HSE06 run on 36H-SiC in P3m1 finished: calculated bandgap energy = 2.72 eV [measured: SiC (phase not stated): band gap 2.9 eV]
r2SCAN+D3(BJ) run on ZrSnSe2Te2 in P2/m finished: calculated bandgap energy = 0.00 eV
HSEsol run on MgCd2ZnS4 in P-42m, on the lattice of MgCd2ZnSe4 finished: calculated bandgap energy = 2.32 eV
DD-RSH-CAM run on bismuthyl fluoride in R-3m, cell parameters taken from HoOF finished: calculated bandgap energy = 4.75 eV [measured: unstrained BiOF (P4/nmm): band gap 3.64 eV (optical gap)]
rVV10 run on W3HfSe5Te3 in P3m1 finished: calculated bandgap energy = 0.00 eV
LDA run on Ga3Mn2 in P-3m1, without spin polarization finished: calculated bandgap energy = 0.00 eV
HSE06 run on Al2ZnMg2 in P2/m finished: calculated bandgap energy = 0.00 eV
HSE06 run on Tl2MnSnTe4 in I-42m, -1% biaxial strain in the (001) plane finished: calculated bandgap energy = 1.02 eV
PBEsol run on MoY3O6 in R-3, +1% equibiaxial strain in (10-10) (remark: doubtful: a missing or small moment may come from starting with too little spin, or none) finished: calculated bandgap energy = 0.00 eV
r²SCAN run on CuCdGaS3 in Cc, P1 order with 71% unlike pairs finished: calculated bandgap energy = 0.69 eV
HSE06 run on Mo6Ta5Nb in Immm, sheared by +3.6% between the [001] and [010] axes finished: calculated bandgap energy = 0.00 eV
WC run on Zn4O3Se in I-42m, cell parameters taken from Zn4O3S finished: calculated bandgap energy = 0.47 eV
HSE06 run on Fe2Y4In3 in P2/m finished: calculated bandgap energy = 0.00 eV
HSE06 run on CrW3O12 in Cm, 10 GPa finished: calculated bandgap energy = 2.21 eV
GAM run on ScHf3P2 in P-4m2 finished: calculated bandgap energy = 0.00 eV
LAK run on Al2B6N5P3 in P3m1, +2% uniaxial strain along [1-100], other dimensions held finished: calculated bandgap energy = 0.79 eV